DFT results

| Crystal | Space group | Case | experiment | Theory | Result |
|---|---|---|---|---|---|
| InBi$_3$Se$_6$ | #8 | - | Bi1.5In0.5Se3 (alloy, R-3m): band gap = 0.6 eV (film, optical) | DD-RSH-CAM | theoretical largest energy gap near the Fermi level 0.862 eV; theoretical HOMO-LUMO gap 0.862 eV |
| SnGe | #8 | - | - | HSE06 | theoretical band gap 0.00 eV |
| Au$_4$Nb(110) surface | #87 | 13.5 Å film | - | PET-OMat-S (machine-learned potential) | surface energy σ 1.02 J m⁻² |
| Pd$_4$CaP$_2$ | #136 | - | - | PBEsol | theoretical band gap 0.00 eV |